First-principles data

| Compound | Symmetry | System | expt. | Method | Result |
|---|---|---|---|---|---|
| EuZn₂Sb₂ | P3̄m1 | under -2% of biaxial strain in the (0001) plane (on the ordered crystal's own axes) | unstrained EuZn2Sb2 (P-3m1): a = 4.489 Å (powder, Guinier X-ray diffraction) | PBEsol | cell length a 4.388 angstrom; cell parameter along the c axis 7.393 angstrom |
| SnSi₆C₂Ge₅ | P1 | As substituting for Ge (site 1 of 5), 1 in 10 | - | r2SCAN | cell length a 3.755 angstrom; b 6.482 angstrom; cell parameter along the c axis 11.04 angstrom; ⟨d_NN⟩ (dopant site, 4-fold coordination) 2.419 angstrom; relative change in volume per atom 0.136 % |
| ZrMn₄In | F4̄3m | Sc substituting for Zr, 1 in 4 | - | r2SCAN | cell length a 7.480 angstrom; ⟨d_NN⟩ (dopant site, 16-fold coordination) 3.146 angstrom; relative change in volume per atom 0.377 % |
| KTl4Br5 | Immm | - | - | r2SCAN | cell length a 4.707 angstrom; b 6.664 angstrom; cell parameter along the c axis 23.63 angstrom |
| Sc3NO3 | P21/m | - | - | HSE06 | cell length a 5.947 angstrom; b 3.138 angstrom; cell parameter along the c axis 8.711 angstrom; calculated density 4.086 g/cm³; mean nearest-neighbor separation 2.079 angstrom; β (conventional cell) 100.1 ° |
| A15 Ta₃Au | - | Co substituting for Au, 1 in 8 | - | r2SCAN | cell length a 5.192 angstrom; ⟨d_NN⟩ (dopant site, 12-fold coordination) 2.825 angstrom; relative change in volume per atom -1.041 % |
| A15 Cr₃Ge | - | Au substituting for Cr, 1 in 24 | - | r2SCAN | cell length a 4.580 angstrom; ⟨d_NN⟩ (dopant site, 14-fold coordination) 2.724 angstrom; relative change in volume per atom 2.229 % |
| Rh₂NiGa₃ | P4/mmm | - | - | r2SCAN | cell length a 2.996 angstrom; cell parameter along the c axis 8.705 angstrom |